CeAuSb (P63/mmc): theory against experiment

Volume: calculated: r²SCAN+rVV10 26.04 Å³/atom; DFT (r2SCAN) 26.42 Å³/atom | lab: 25.56 Å³/atom (295 K, diffraction)